MACE-MPA-0 (machine-learned potential) predicts that tetragonal strontium zirconate has an average volume per atom of 14 A^3/atom. As measured, SrZrO3 (Pnma) has a volume of 13.79 Å³/atom (diffraction). LDA predicts that titanium mercury carbide (Ti2HgC2) (P4mm) (uniaxial [110] strain of -0.75%) has an average DOS within approximately ±0.2 eV of the Fermi level of 0.291 states/eV per atom. CHGNet 0.3.0 (machine-learned potential) predicts that tungsten oxide (W3O8) (Cmmm) ((001) in-plane biaxial strain of +1.5%) has an energy relative to the unstrained structure of 9.422 meV/atom and an average of the two in-plane principal stresses (tension taken as positive) of 8.186 GPa. PBE+D3(BJ) gives zirconium diselenide (ZrSe2) (P-3m1) (uniaxial [11-20] strain of -1.5%) (remark: without LO-TO splitting) a highest optical phonon frequency at Γ of 253 1/cm. HSE06@PBE gives HgAlInTe2Se2 (C2) a theoretical smallest direct gap of 1.429 eV. PBEsol gives dicesium trisulfide (Cs2S3) (Cmc21) ((010) in-plane biaxial strain of -2%) a longest S–X distance (X = first-shell neighbor) of 2.090 Å and a strain component in the direction normal to (010) of 1.968 %. B3LYP predicts that Al7P3As2Sb2 (R3m) (-3% biaxial strain in the (0001) plane) has a theoretical band gap of 1.1 eV. PBE predicts that CaCu2O2 (I41/amd) (-2% biaxial strain in the (001) plane) has an energy relative to the unstrained structure of 4.342 meV/atom. PW91 predicts that ScAlN2 (R3m) (+1.5% biaxial strain in the (10-10) plane) has an electron effective mass m* of 1.96 m_e. SevenNet-l3i5+D3(BJ) (machine-learned potential) predicts that In3GaSe3S (P3m1) has a frequency of the lowest Γ-point optical mode (negative values denote imaginary frequencies) of 16.50 1/cm. EAM (force field) predicts that intermetallic AgCuAl2 (Pmm2) (remark: doubtful: it relaxed to a cell whose proportions differ from the given one's by over 8%) has an incompressibility of 112 GPa. PBE predicts that ordered Sn0.5Si0.5O2 (C2) ((100) in-plane biaxial strain of +1.5%) has a lattice constant a of 9.076 Å, a b of 5.350 Å, a c-axis length of 9.315 Å, a crystallographic density Dx of 3.096 g/cc, an average nearest-neighbour interatomic distance of 1.768 Å and a minimum first-shell distance around O of 1.625 Å. PBE gives CrN (I4/mmm) (-1.2% biaxial strain in the (001) plane) a magnetic moment per atom of 0.0 μ_B/atom. rev-vdW-DF2 predicts that ordered Ti0.5Hf0.5Se2 (P-3m1) has an average volume per atom of 23 A^3/atom. CHGNet 0.3.0 (machine-learned potential) gives γ-VH2 (Fm-3m) a frequency of the lowest Γ-point optical mode (negative values denote imaginary frequencies) of 861.0 1/cm. PW91 predicts that hexagonal dinickel silicide has an average volume per atom of 11 A^3/atom. Experimentally, it has a volume of 10.22 Å³/atom (diffraction). PBEsol gives fluorite-type platinum dialuminide (Fm-3m) an average volume per atom of 17 A^3/atom. In the lab, PtAl2 (Fm-3m) shows a volume of 17.20 Å³/atom (diffraction). rigid-ion Morse (force field) gives calcium titanium tin oxide (Ca2TiSnO6) (Pmm2) (remark: doubtful) a frequency of the lowest Γ-point optical mode (negative values denote imaginary frequencies) of 72.44 1/cm. rev-vdW-DF2 gives GeY2Sb2Te7 (P3m1) a directional harmonic mean hole mass ⟨1/mh*⟩⁻¹ of 0.365 m_e. PBE+D3 predicts that AlB5N6 (P-62m) has a formation energy per atom of -1.1 eV atom⁻¹. PBE+U predicts that Cs4MnNi3F12 (R-3m) has an average volume per atom of 17 A^3/atom. PBE predicts that intermetallic TiMoRh3Co3 (P4mm) has a theoretical band gap of 0.0 eV. LDA gives SnGe2SeTe2 (P3m1) ([0001]–[1-100] shear strain: +1.8%) an energy relative to the unstrained structure of 1.174 meV/atom and a stress in shear of 0.823 GPa. PBEsol predicts that cesium iodide (CsI) (Fm-3m) has a mean clamped-ion dielectric constant of 2.875, a mean long-wavelength refractive index of 1.696 and a birefringence (ne − no) of 0.000. When CsI (CsCl structure, Pm-3m) is measured, the refractive index is 1.7876 (at 589 nm, 298 K). When CsI (CsCl type, Pm-3m) is measured, the electronic permittivity is 3.09.